DFT results

Within PBE, In7GaAsSb7 [Cm] (remark: doubtful: it includes the strain energy of another functional's geometry) is found to have a ΔE_f of -0.11 eV atom⁻¹.
Within PBE, In2Ga4AlN7 [Imm2] (remark: doubtful: it includes the strain energy of another functional's geometry) is found to have a ΔE_f of -0.37 eV atom⁻¹.
Within PW91, a two-dimensional crystal of WNbS2Te2 is found to have a near-Fermi-level density of states (DOS, window half-width ≈ 0.2 eV) of 0.637 states/eV per atom.
Within PBEsol, silicon carbide [P-6m2] is found to have a near-Fermi-level density of states (DOS, window half-width ≈ 0.2 eV) of 0.284 states/eV per atom, an average Fermi velocity of 10.87 10⁵ m/s and a total-energy difference E − E_P3m1 of 1231 meV/atom.
Hf2ZrNbO8 [P-4m2] (-1.5% uniaxial deformation along [110]) was studied in MACE-MPA-0 (machine-learned potential), where its mean atomic volume equals 11.2 Å^3/atom.
When NiSi2 (Fm-3m) is measured, the volume is 13.17 Å³/atom (diffraction). Within PBEsol, CaF2-type nickel disilicide is found to have a mean atomic volume of 13.1 Å^3/atom.
As measured, CdVO3 (Pnma) has a net moment of 0.2 μB/atom (roughly, at 2 K, by SQUID magnetometry, on a polycrystal). Within LDA+U, CdVO3 [Cmmm] is found to have a net magnetic moment μ of 0.20 Bohr magnetons per atom.
Within PBEsol, PbNbCSn [P3m1] is found to have a near-Fermi-level density of states (DOS, window half-width ≈ 0.2 eV) of 0.661 states/eV per atom.
In the lab, unstrained BaTiO3 (Pm-3m) shows a volume of 12.87 Å³/atom (diffraction). cubic perovskite barium titanate (+1.5% uniaxial deformation along [001]) was studied in PET-MAD-S 1.6 (machine-learned potential), where its mean atomic volume equals 12.8 Å^3/atom.
HfZrGe2O8 [I-4] (-2% biaxial strain in the (001) plane) was studied in r2SCAN, where its mean atomic volume equals 10.1 Å^3/atom.
LaTiO2S [P4/mmm] was studied in SevenNet-0 (machine-learned potential), where its lowest zone-center optical phonon frequency (negative if imaginary) equals -154.8 cm^-1.
When AlAs (F-43m) is measured, the band gap is 2.2 eV (0 K). Within PBEsol+D3(BJ), WZ aluminum arsenide is found to have a computed E_g of 1.63 eV.
Within r²SCAN+rVV10, OsGe [P213] (-0.8% (111) biaxial strain) is found to have a computed E_g of 0.43 eV.
orthorhombic platinum silicide [Pnma] (-0.75% (010) biaxial strain) was studied in r2SCAN, where its near-Fermi-level density of states (DOS, window half-width ≈ 0.2 eV) equals 0.214 states/eV per atom, its elastic strain energy equals 1.186 meV/atom and its mean in-plane stress σ_∥ (positive = tensile) equals -1.882 GPa.
Y2Sc5InN8 [P4/mmm] was studied in LDA (remark: doubtful: it includes the strain energy of another functional's geometry), where its ΔE_f equals -1.97 eV atom⁻¹.
In experiments on LaLuO3 (Pnma), the optical gap is 5.6 eV (at an unstated temperature, on a single crystal). Within PBEsol, lanthanum lutetium oxide [P3m1] is found to have a computed E_g^dir of 4.422 eV.
Mg3SnSe2Te2 [Pmmm] was studied in PET-MAD-S 1.6 (machine-learned potential) (remark: without LO-TO splitting), where its highest phonon wavenumber at q = 0 (without LO–TO splitting) equals 270 cm^-1.
Within PET-OMAD-S (machine-learned potential), Ge3C [P3m1] is found to have a ΔE_f of 0.97 eV atom⁻¹.
Measurements on CoPt (P4/mmm) find a formation enthalpy of -0.13 eV/atom (thermochemical compilation). Within PBEsol, CoPt [Pm-3m] is found to have a ΔE_f of 0.12 eV atom⁻¹.
RbNiHfO4 [Imm2] was studied in PBE+U, where its mean atomic volume equals 20.2 Å^3/atom.
Within PBE+D3(BJ), InB5P6 [Amm2] is found to have a ΔE_f of 0.29 eV atom⁻¹.
CoAg2Cu5 [P3m1] (-2.25% uniaxial deformation along [1-100]) was studied in EAM (force field), where its mean atomic volume equals 13.4 Å^3/atom.
Experiment gives LiBiO3 (Pccn) an optical gap of 1.8 eV (diffuse reflectance). Within PBE0@PBE, LiBiO3 [R-3] is found to have a computed E_g^dir of 3.463 eV.
Within WC, PtBi4 [P4/nbm] (under +3.6% shear between [110] and [001]) (remark: doubtful) is found to have a N(E_F) of 0.465 states/eV per atom.
Suzuki-type Li6MgCl8 [Fm-3m] was studied in MACE-MPA-0 (machine-learned potential), where its polycrystalline P-wave velocity equals 5.201 km/s, its aggregate shear-wave velocity V_S equals 2.971 km/s and its elastic-constant Debye temperature T_D equals 370.5 K.
Within PET-OMAD-S (machine-learned potential), CuAl2CGe [P3m1] is found to have a mean atomic volume of 14.5 Å^3/atom.
When ZrSSe (P-3m1) is measured, the band gap is 1.46 eV (single crystal, n-type, approximate). ZrSSe [P3m1] was studied in PBE+D3(BJ), where its computed E_g equals 0.40 eV.
Within PBEsol, Ca3Cu2O4Cl2 [I4/mmm] (+0.5% (001) biaxial strain) is found to have a mean atomic volume of 14.0 Å^3/atom.
Within PBEsol, InAl3As2N2 [C2] (remark: doubtful) is found to have a direction-averaged hole mass m_h (harmonic mean) of 1.606 m₀.
YMnAl [P4/nmm] was studied in PW91, where its net magnetic moment μ equals 0.78 Bohr magnetons per atom.
Within WC, ScAg4 [I4/m] (under an applied pressure of 8 GPa) is found to have a N(E_F) of 0.327 states/eV per atom.
Mn6IrNi [P-6m2] was studied in MACE-MPA-0 (machine-learned potential), where its ΔE_f equals -0.11 eV atom⁻¹.